DFT results

α-germanium telluride (No. 160) | DFT (PBE) | atomic volume 27.9 Å^3/atom [lab value: GeTe (Fm-3m): volume = 27.27 Å³/atom (diffraction)]
beta-brass (CuZn) (No. 221), -3.6% biaxial strain parallel to (110) | DFT (r2SCAN) | atomic volume 11.9 Å^3/atom [lab value: unstrained CuZn (Pm-3m): volume = 12.77 Å³/atom (diffraction)]
TaNbO5 (No. 11) | PET-MAD-S 1.6 (machine-learned potential) | atomic volume 13.8 Å^3/atom
hcp Ni (P63/mmc), +1.5% biaxial strain in the (0001) plane | EAM (force field) | atomic volume 11.1 Å^3/atom [lab value: unstrained Ni (Fm-3m): volume = 10.94 Å³/atom (diffraction)]
CdSnMoO6 (No. 149) | DFT (r2SCAN) | atomic volume 12.8 Å^3/atom
chalcopyrite AgInS2 (I-42d) | r2SCAN+D3(BJ) | atomic volume 24.2 Å^3/atom [lab value: volume = 24.16 Å³/atom (diffraction)]
In7AlP8 (No. 111) | PET-OMat-S (machine-learned potential) | atomic volume 25.6 Å^3/atom
NiAs2O6 (P-31m) | RPBE | atomic volume 10.6 Å^3/atom